1. Li2WO3(TeO3) (space group P21/c): r2SCAN0 theoretical band-gap energy 6.03 eV
2. chalcopyrite AgFeSe2 (space group I-42d): DFT-r2SCAN heat of formation -0.32 eV/atom
3. akimotoite (MgSiO3): SCAN second-order elastic constant C33 380 GPa, second-order elastic constant C44 114 GPa, second-order elastic constant C66 159 GPa [experimental value: C33 = 382 GPa (ilmenite structure, 298 K), C44 = 106 GPa (ilmenite, single crystal), C66 = 152 GPa (ilmenite, single crystal)]
4. CsGdHgSe3 (space group Cmcm): DFT-PBE cell volume per atom 33.3 Å³/atom [experimental value: volume = 31.44 Å³/atom (153 K, diffraction)]